{"compound": "In3GaSe4", "space_group": "P3m1", "system": "+1.2% uniaxial strain along [1-100]", "method": "PBE+D3(BJ)", "theoretical smallest direct gap [eV]": 0.253}
{"compound": "InP", "space_group": "P63/mmc", "experimental value": "InP (F-43m): volume 25.41 Å³/atom (diffraction)", "method": "SevenNet-l3i5 (machine-learned potential)", "volume [Å³ per atom]": 21.7}
{"compound": "CuSbSe2", "space_group": "R3m, no. 160", "method": "AM05", "density of states within about 0.2 eV of the Fermi level [states/eV per atom]": 0.482, "mean Fermi velocity [10⁵ m/s]": 4.108}
{"compound": "N2NbTi", "space_group": "P4/mmm, no. 123", "system": "-0.8% biaxial strain in the (001) plane", "method": "PBEsol", "volume [Å³ per atom]": 9.8}
{"compound": "Cd3S4Zn", "space_group": "Cm, no. 8", "method": "LDA", "lattice constant a [Å]": 13.29, "lattice constant b [Å]": 3.983, "lattice constant c [Å]": 6.941, "density [g/cm³]": 4.871, "mean distance to the nearest neighbour [Å]": 2.399, "β of the conventional cell [°]": 99.78}
{"compound": "Ti4C3N", "space_group": "R-3m", "method": "PBEsol", "density of states within about 0.2 eV of the Fermi level [states/eV per atom]": 0.206}
{"compound": "wurtzite CGe", "space_group": "P63mc, no. 186", "method": "PBEsol", "remark": "without LO-TO splitting", "top optical phonon [cm⁻¹]": 754}
{"compound": "Na2NbO6Ta", "space_group": "R3, no. 146", "method": "MACE-MPA-0 (machine-learned potential)", "bulk modulus [GPa]": 111}
{"compound": "beta-SnSe", "space_group": "Cmcm", "system": "+1.5% biaxial strain in the (010) plane", "experimental value": "unstrained SnSe (orthorhombic layered, Pnma): smallest direct gap 1.06 eV (single crystal, 300 K, spectroscopic ellipsometry)", "method": "GW (G0W0@PBE)", "theoretical smallest direct gap [eV]": 0.660}
{"compound": "AlBN2", "space_group": "P3m1, no. 156", "system": "-3.6% biaxial strain in the (0001) plane, other dimensions held", "method": "WC", "energy relative to the unstrained cell [meV/atom]": 43.45, "mean in-plane stress, positive in tension [GPa]": -25.25}
{"compound": "Al3InO6", "space_group": "Cm, no. 8", "method": "WC", "theoretical band gap [eV]": 2.84}
{"compound": "Pt4Ru", "space_group": "I4/mmm, no. 139", "system": "-1.5% biaxial strain in the (001) plane", "method": "PBE", "lattice constant a [Å]": 2.726, "lattice constant c [Å]": 20.22, "density [g/cm³]": 19.48, "mean distance to the nearest neighbour [Å]": 2.716, "shortest distance from Pt to its first shell of neighbours [Å]": 2.710, "longest distance from Pt to its first shell of neighbours [Å]": 2.853}
{"compound": "ReO3-type AlF3", "system": "-1% biaxial strain in the (001) plane", "experimental value": "unstrained AlF3 (R-3c): band gap 11.0 eV (approximate value)", "method": "WC", "theoretical band gap [eV]": 7.59}
{"compound": "Co3Pd", "space_group": "P-3m1", "system": "+1.5% uniaxial strain along [0001]", "method": "MEAM (force field)", "energy relative to the unstrained cell [meV/atom]": 2.347, "uniaxial stress, positive in tension [GPa]": 4.112}
{"compound": "CMoTe", "space_group": "Cmc21, no. 36", "method": "PBE+D3(BJ)", "energy of formation [eV per atom]": 0.48}
{"compound": "Pb2SeTe", "space_group": "P4/mmm, no. 123", "system": "at 1.5 GPa", "method": "PBEsol", "volume [Å³ per atom]": 30.2}
{"compound": "Al2CaO6Zr", "space_group": "R32, no. 155", "method": "WC", "mean electron mass [electron masses]": 1.81}
{"compound": "HfO4Sn", "space_group": "P21/c, no. 14", "method": "PBE", "energy of formation [eV per atom]": -2.49}
{"compound": "SiO2", "space_group": "P6322", "system": "+2.4% biaxial strain in the (10-10) plane", "method": "SevenNet-0+D3(BJ) (machine-learned potential)", "energy relative to the unstrained cell [meV/atom]": 10.22, "mean in-plane stress, positive in tension [GPa]": 4.294}
{"compound": "LaNi2Si3", "space_group": "P6/mmm", "system": "+2.4% biaxial strain in the (0001) plane", "method": "PBEsol", "lattice constant a [Å]": 5.316, "lattice constant c [Å]": 3.752, "density [g/cm³]": 6.159, "mean distance to the nearest neighbour [Å]": 2.531, "shortest distance from La to its first shell of neighbours [Å]": 3.069, "longest distance from La to its first shell of neighbours [Å]": 3.253}
{"compound": "Ba2ClP", "space_group": "R-3m, no. 166", "system": "+1.6% uniaxial strain along [11-20], other dimensions held", "method": "PBEsol", "energy relative to the unstrained cell [meV/atom]": 1.432, "uniaxial stress, positive in tension [GPa]": 0.926}
{"compound": "SnGe", "space_group": "P63mc", "method": "r2SCAN", "lowest optical phonon at the zone centre (negative if imaginary) [cm⁻¹]": 44.54}
{"compound": "orthorhombic KNbO3", "system": "-2.25% biaxial strain in the (100) plane", "method": "revPBE", "remark": "doubtful: it includes the strain energy of another functional's geometry", "energy relative to the unstrained cell [meV/atom]": 35.29}
{"compound": "Ba2O6RuSn", "space_group": "P4/mmm, no. 123", "method": "PBE", "remark": "doubtful: it includes the strain energy of another functional's geometry", "energy of formation [eV per atom]": -1.92}